SrZnF4 in C2/c, Lu substituting for Sr, 1 in 4 / HSE06 / theoretical widest gap near the Fermi level: 5.840 eV / theoretical gap between filled and empty levels: 0.457 eV / net spin moment of the cell: 1 μB / largest spin moment on one atom: 0.358 μB
NaCaVO₄ in Cmcm, W_V, 1/4 substitution / DD-RSH-CAM / theoretical widest gap near the Fermi level: 3.529 eV / theoretical gap between filled and empty levels: 0.000 eV / net spin moment of the cell: 1 μB / largest spin moment on one atom: 0.593 μB
Mg2GeO4 in Fd-3m, Cd substituting for Mg, 1 in 16 / HISS / theoretical widest gap near the Fermi level: 5.972 eV / theoretical gap between filled and empty levels: 5.972 eV; vs lab value: Mg2GeO4 (spinel, Fd-3m): optical gap = 5.1 eV (film, spectroscopic ellipsometry)
ZnGeN2 in R3m, neutral N vacancy (next to 3 Ge and 1 Zn), 28-atom cell / PBEsol / theoretical widest gap near the Fermi level: 0.564 eV / theoretical gap between filled and empty levels: 0.000 eV; vs lab value: undoped ZnGeN2 (Pna21): band gap = 3.4 eV (photoluminescence)
Cs₂Ca₂PAs in P4mm, Bi_P, x_Bi = 12.5% / r2SCAN / theoretical widest gap near the Fermi level: 1.912 eV / theoretical gap between filled and empty levels: 1.912 eV
BaZn₂Sb₂ in Pnma, K_Ba, x_K = 25% / HSE06 / theoretical widest gap near the Fermi level: 0.397 eV / theoretical gap between filled and empty levels: 0.000 eV
Ag₂Bi₂O₂SSe in P4mm, P_Se, 1/4 substitution / HSE06+D3(BJ) / theoretical widest gap near the Fermi level: 0.595 eV / theoretical gap between filled and empty levels: 0.000 eV / net spin moment of the cell: 1 μB / largest spin moment on one atom: 0.402 μB
Y3TaO7 in P-1, N substituting for O (site 1 of 7), 1 in 28 / DD-r2SCANH / theoretical widest gap near the Fermi level: 3.793 eV / theoretical gap between filled and empty levels: 3.793 eV / net spin moment of the cell: 1 μB / largest spin moment on one atom: 0.733 μB
CdZn₃S₃Se in Pma2 / vdW-DF3-opt1 / theoretical widest gap near the Fermi level: 1.314 eV / theoretical gap between filled and empty levels: 1.314 eV
Ga₇PAs₆ in Cm, V_Ga⁰ (site 2 of 7), periodic cell with 28 atoms / optPBE-vdW / theoretical widest gap near the Fermi level: 0.546 eV / theoretical gap between filled and empty levels: 0.000 eV
AuGa₅Te₈ in P4̄2m / HSE06 / theoretical widest gap near the Fermi level: 0.941 eV / theoretical gap between filled and empty levels: 0.941 eV
In₂AlN₃ in R3, C_N (site 2 of 4), 1/24 substitution / r2SCAN+D4 / theoretical widest gap near the Fermi level: 0.614 eV / theoretical gap between filled and empty levels: 0.000 eV
NaMg₂InSe₄ in I4̄2m, Pb_In, 1/5 substitution / r2SCAN+rVV10 (remark: doubtful) / theoretical widest gap near the Fermi level: 1.135 eV
Na2CdSnBr6 in R3 / r2SCAN / theoretical widest gap near the Fermi level: 2.564 eV / theoretical gap between filled and empty levels: 2.564 eV
In2GaAlP4 in Pm, As substituting for P (site 3 of 8), 1 in 16 / HSE06 / theoretical widest gap near the Fermi level: 2.019 eV / theoretical gap between filled and empty levels: 2.019 eV; vs lab value: undoped Al0.25Ga0.25In0.5P (alloy, F-43m): band gap = 2.25 eV (disordered alloy, at direct-indirect crossover composition)
ordered BaSe₀.₅Te₀.₅ in Pmmn, Cl_Se, 1/8 substitution / HSE06 / theoretical widest gap near the Fermi level: 2.322 eV / theoretical gap between filled and empty levels: 0.000 eV
Ba₂Ag₂SeTeF₂ in P4mm, V_Se⁰, periodic cell with 32 atoms / HSE06 / theoretical widest gap near the Fermi level: 1.843 eV / theoretical gap between filled and empty levels: 1.843 eV
CaSc₂SiN₄ in Cmcm, V_N⁰ (next to 4 Sc), periodic cell with 48 atoms / r2SCAN / theoretical widest gap near the Fermi level: 0.966 eV / theoretical gap between filled and empty levels: 0.000 eV
hexagonal perovskite Ba₅Ta₄O₁₅, H_O (site 3 of 3), 1/15 substitution / DD-r2SCANH / theoretical widest gap near the Fermi level: 3.954 eV / theoretical gap between filled and empty levels: 0.000 eV / net spin moment of the cell: 1 μB / largest spin moment on one atom: 0.459 μB; vs lab value: undoped Ba5Ta4O15 (P-3m1): band gap = 3.98 eV (powder, UV-vis diffuse reflectance)
ordered ZnS₀.₅Se₀.₅ in P1 / HSE06 / theoretical widest gap near the Fermi level: 2.688 eV / theoretical gap between filled and empty levels: 2.688 eV
Ti3Si5C8 in P3m1, P substituting for C (site 2 of 8), 3.12% P / mBEEF / theoretical widest gap near the Fermi level: 1.055 eV / theoretical gap between filled and empty levels: 0.000 eV
Y₄HfZrO₁₀ in P1̄, F_O (site 4 of 5), 1/20 substitution / HISS / theoretical widest gap near the Fermi level: 4.765 eV / theoretical gap between filled and empty levels: 1.824 eV / net spin moment of the cell: 1 μB / largest spin moment on one atom: 0.212 μB
Sn₂InSbSe₅ in P2₁ / r2SCAN-L / theoretical widest gap near the Fermi level: 0.922 eV / theoretical gap between filled and empty levels: 0.922 eV
Rb₂ZnAsH in P2₁/m, V_Rb⁰ (17-fold site), periodic cell with 30 atoms / r2SCAN0 (remark: doubtful: a hybrid seldom loses a moment, so this one has probably kept a false state from its start) / theoretical widest gap near the Fermi level: 2.324 eV / theoretical gap between filled and empty levels: 0.000 eV / net spin moment of the cell: 0.000 μB / largest spin moment on one atom: 0.111 μB
ZrV₂O₇ in Pa3̄, Bi_Zr, 1/4 substitution / DD-r2SCANH / theoretical widest gap near the Fermi level: 1.896 eV / theoretical gap between filled and empty levels: 1.795 eV / net spin moment of the cell: 1 μB / largest spin moment on one atom: 0.236 μB; vs lab value: undoped ZrV2O7 (Pa-3): optical gap = 2.05 eV (ceramic, 298 K, UV-vis absorption)
K₂LiBO₃ in P1, N_O (site 3 of 3), 1/18 substitution / HSE06 / theoretical widest gap near the Fermi level: 3.101 eV / theoretical gap between filled and empty levels: 3.101 eV / net spin moment of the cell: 1 μB / largest spin moment on one atom: 0.479 μB
davemaoite (CaSiO₃) in Pm3̄m, Au_Ca, 1/8 substitution / TPSS (remark: doubtful: the cell's symmetry or starting geometry may have kept it from a lower structure) / theoretical widest gap near the Fermi level: 3.438 eV / theoretical gap between filled and empty levels: 0.000 eV
K3NaAu2Sb2 in Pm / HSE06 / theoretical widest gap near the Fermi level: 1.202 eV / theoretical gap between filled and empty levels: 1.202 eV
Cs₂AgCl₇ in C2/m, V_Cl⁰ (2-fold site), periodic cell with 30 atoms / HSEsol / theoretical widest gap near the Fermi level: 1.610 eV / theoretical gap between filled and empty levels: 1.195 eV / net spin moment of the cell: 1 μB / largest spin moment on one atom: 0.281 μB
AcYTl₂Se₄ in P2/m, In_Tl (site 1 of 2), 1/8 substitution / HSE06 / theoretical widest gap near the Fermi level: 1.902 eV / theoretical gap between filled and empty levels: 1.902 eV
BeO in P4₂/mnm, Pt_Be, x_Pt = 6.25% / B3LYP (remark: doubtful) / theoretical widest gap near the Fermi level: 2.424 eV; vs lab value: undoped BeO (P63mc): band gap = 10.59 eV (ground-state structure, not zinc-blende; at Γ)
ordered HfS₁.₅Se₀.₅ in P3m1 / HSE12 / theoretical widest gap near the Fermi level: 1.627 eV / theoretical gap between filled and empty levels: 1.627 eV